Simulation summary

When wurtzite GaN in P63mc (biaxial ε∥ = +2%, (0001) plane) is calculated with GW (G₀W₀@PBE), the calculated smallest direct gap is 2.799 eV. As measured, unstrained GaN (2H, P63mc) has a band gap of 3.4 eV.

We ran r2SCAN meta-GGA on MgInAlO4 in Imma and found that its calculated band gap is 3.38 eV.

We ran PET-OMat-S (machine-learned potential) on CoPtGeSi in P4mm and found that its formation energy is -0.30 eV per atom.

We ran DFT (PBEsol) on Ni4PdCuSn2 in R-3m and found that its calculated band gap is 0.00 eV.

When Pb2CGe in Pmn21 is calculated with PBE+D3, the density of states within about 0.2 eV of the Fermi level is 0.139 states/eV per atom.

When Ni3O4 in I41/amd (on the lattice of Mn3O4) is calculated with DFT (PBEsol) (remark: doubtful: the cells may be in different spin or electronic states, so their differences needn't come from the stated change), the density of states within about 0.4 eV of the Fermi level is 0.704 states/eV per atom and the largest spin moment on one atom is 1.308 μB.

We ran r2SCAN meta-GGA on Pb4C3Ge in P-43m and found that its formation energy is 1.23 eV per atom.

We ran PET-MAD-S 1.6 (machine-learned potential) on Li2AgF3 in P63/mcm and found that its lowest optical phonon at the zone centre (negative if imaginary) is 45.45 cm⁻¹.

We ran HSEsol on Cu2Ga2S3Se in C2 (C2 order with 42% unlike pairs) and found that its calculated band gap is 1.86 eV. When CuGaS1.5Se0.5 (alloy, I-42d) is measured, the optical gap is 2.14 eV (temperature not clearly stated, probably 77 K, absorption).

We ran TPSS on Sc2BiAlO6 in P-6m2 (remark: doubtful: it includes the strain energy of another functional's geometry) and found that its formation energy is -2.59 eV per atom.

When TaSiC2 in Pmm2 is calculated with PET-MAD-S 1.6 (machine-learned potential) (remark: doubtful: it includes the strain energy of another functional's geometry), the formation energy is 0.44 eV per atom.

We ran PET-MAD-S 1.6 (machine-learned potential) on NaCuS in P4/nmm (biaxial ε∥ = +3%, (001) plane) and found that its volume is 17.2 Å³ per atom.

When B1 InN is calculated with DFT (PBEsol), the bulk modulus is 179 GPa. In the lab, InN (Fm-3m) shows a bulk modulus of 170 GPa (rocksalt).

We ran PET-OMat-S (machine-learned potential) on YVO3 in Pm-3m and found that its volume is 11.8 Å³ per atom. Measurements on YVO3 (Pnma) find a volume of 11.14 Å³/atom (diffraction).

When TaAs in Fm-3m is calculated with PET-OMat-S (machine-learned potential), the volume is 18.3 Å³ per atom.

We ran RPBE on ScBa2NbO6 in Amm2 (in the unit cell of ScPb2NbO6) (remark: doubtful) and found that its electron effective mass is 1.69 electron masses.